Calculated properties

Formula & Space group & System & Theory & Cell volume per atom [A^3/atom] & experiment \\
\hline
β-GaS & - & under biaxial strain of -0.75% in the (0001) plane & PBE+D3 & 21.9 & unstrained GaS (P63/mmc): volume = 21.57 Å³/atom (diffraction) \\
LaLuNb2O8 & I-4 & - & AM05 & 12.8 & - \\
CdS2Zn & P3m1 & under biaxial strain of -1.5% in the (0001) plane & DFT (LDA) & 20.9 & - \\
Al5As2InN4 & Cm & -1.2% strain applied along the [001] axis & PET-MAD-S 1.6 (machine-learned potential) & 14.6 & - \\
CuZnPb2O6 & R3 & - & DFT-PBE & 12.7 & - \\
Ga3InO6 & Cm & under biaxial strain of +4.5% in the (010) plane & DFT-PBE & 12.7 & - \\
AlSb & Cmcm & +3% uniaxial strain along [010] & DFT-PBE & 25.2 & unstrained AlSb (F-43m): volume = 28.86 Å³/atom (diffraction) \\
α-MoSi2 & - & under biaxial strain of -1% in the (110) plane & DFT-PBE & 13.3 & unstrained MoSi2 (I4/mmm): volume = 13.42 Å³/atom (diffraction) \\
InMg2O2P & I4/mmm & - & SevenNet-l3i5 (machine-learned potential) & 14.9 & - \\
GaIn2N3 & Cc & - & SevenNet-0 (machine-learned potential) & 14.5 & - \\
GeSi7 & Amm2 & - & GFN1-xTB (tight binding) & 22.3 & - \\
CN2Nb3 & Immm & - & DFT-PBE & 11.0 & - \\